formula; symmetry; case; functional; result; measured
WZr3SeTe7; Pm; -; r2SCAN+rVV10; "mass density 6.740 g/cc; mean nearest-neighbour (NN) spacing 2.794 Å; a-axis length 6.680 Å; b lattice parameter 3.816 Å; lattice parameter c 14.01 Å; lattice parameter β (conventional cell) 99.43 deg"; -
WTiMo2Te8; Pmm2; -; DFT-PBE; DOS within ~0.4 eV of E_F 0.438 states/eV per atom; -
Zr2SeS; Imm2; in the Ti2SeS lattice; DFT (LDA); DOS within ~0.2 eV of E_F 0.143 states/eV per atom; -
body-centered tetragonal ZnO; -; -; HSE06@PBE; computed band gap E_g 2.59 eV; ZnO (P63mc): band gap = 3.2 eV (300 K)
Ba2YNbO6; Fm-3m; +1% (111) biaxial strain; DFT (LDA); computed band gap E_g 2.84 eV; unstrained Ba2YNbO6 (Fm-3m): band gap = 3.8 eV (powder, diffuse reflectance)
NbRu; P4/mmm; -1% uniaxial strain along [110]; SevenNet-0 (machine-learned potential); lowest Γ-point phonon frequency excluding acoustic modes (imaginary reported as negative) -44.16 cm^-1; -
zinc blende SnTe; -; -; DFT-PBEsol; energy relative to the rock-salt phase 356.9 meV per atom; -
B2 CdAu; -; -; DFT-PBEsol; B_0 117 GPa; -